compound & symmetry & system & functional & remark & result & observed \\
\hline
AuCTaTi & R3m & - & r2SCAN meta-GGA & - & E$_f$ -0.65 eV/atom & - \\
Zr2Fe & Cmcm & - & OFR2 & doubtful: it includes the strain energy of another functional's geometry & E$_f$ -0.09 eV/atom & - \\
Al$_2$As$_3$PSr$_3$ & C2 & - & HISS & doubtful: it includes the strain energy of another functional's geometry & energy relative to the composition-weighted average of Sr$_3$Al$_2$P$_4$ and Sr$_3$Al$_2$As$_4$ in their C2/c forms -6.998 meV/atom & - \\
ordered Si$_{0.5}$Ge$_{0.5}$ & Cm & pressure: 3 GPa & DFT-LDA & - & volume 19.9 Å3/atom & - \\
SrCaY4Ag4Au2 & Imm2 & - & DFT-LDA & - & DOS within ~0.4 eV of E$_F$ 0.701 states/eV per atom & - \\
YVB4 & P6/mmm & - & PBEsol+DMFT & - & largest local d moment surviving at long times in the paramagnet 0.085 μ_B; largest instantaneous d-shell moment m$_{inst}$ 1.766 μ_B; quasi-particle mass in units of the bare band mass 1.117 & - \\
Cs$_5$CuSb$_2$ & R$\bar{3}$m & - & DFT-LDA & - & hole effective mass (harmonic mean over directions) 0.775 mₑ & - \\
Al$_4$CaCd & F$\bar{4}$3m & - & DFT-LDA & - & DOS within ~0.2 eV of E$_F$ 0.489 states/eV per atom & - \\
GeSi$_2$Ta$_2$V & Cmmm & - & DFT-LDA & doubtful: it includes the strain energy of another functional's geometry & E$_f$ -0.22 eV/atom & - \\
1T-vanadium ditelluride & - & - & HSE06+D3(BJ) & - & volume 23.8 Å3/atom & VTe2 (C2/m): volume = 24.47 Å³/atom (diffraction) \\
CSiSn & P$\bar{3}$m1 & - & PET-OMat-S (machine-learned potential) & - & softest optical mode frequency at q = 0 (negative if unstable) 73.26 cm-1 & - \\
AlBaGaTe$_4$ & P$\bar{4}$2m & - & DFT-LDA & - & bulk modulus K 28 GPa & - \\